DFT results

1. BaCu2P2 (P4/nmm): PET-OMat-S (machine-learned potential) (remark: without LO-TO splitting) maximum zone-center phonon frequency (no LO-TO splitting) 269 1/cm
2. cubic perovskite NbCaO<sub>3</sub> (Pm-3m): DFT (PBEsol) (remark: without LO-TO splitting) maximum zone-center phonon frequency (no LO-TO splitting) 659 1/cm
3. D022 Ni<sub>3</sub>V, +1.5% (001) biaxial strain: AM05 (remark: without LO-TO splitting) maximum zone-center phonon frequency (no LO-TO splitting) 305 1/cm
4. orthorhombic niobium monophosphide (Cmcm): HSE06 hybrid DFT (remark: without LO-TO splitting) maximum zone-center phonon frequency (no LO-TO splitting) 430 1/cm; vs experimental value: NbP (I41md): highest zone-centre phonon = 391 cm⁻¹ (single crystal, Raman at room temperature)
5. trigonal ordered Rb<sub>0.5</sub>K<sub>2.5</sub>P (P3m1), -0.75% (0001) biaxial strain: r2SCAN meta-GGA (remark: without LO-TO splitting) maximum zone-center phonon frequency (no LO-TO splitting) 173 1/cm
6. β-beryllium monoxide: r2SCAN+D3(BJ)-ATM (remark: without LO-TO splitting) maximum zone-center phonon frequency (no LO-TO splitting) 1001 1/cm; vs experimental value: BeO (bromellite, P63mc): highest zone-centre phonon = 1097 cm⁻¹ (Raman)
7. trigonal titanium oxide Ti<sub>6</sub>O (P-31m), -2% (11-20) biaxial strain: HSE06 hybrid DFT (remark: without LO-TO splitting) maximum zone-center phonon frequency (no LO-TO splitting) 541 1/cm
8. tetragonal cesium beryllium arsenide CsBe<sub>4</sub>As<sub>3</sub> (P4/mmm): DFT (PBEsol) (remark: without LO-TO splitting) maximum zone-center phonon frequency (no LO-TO splitting) 549 1/cm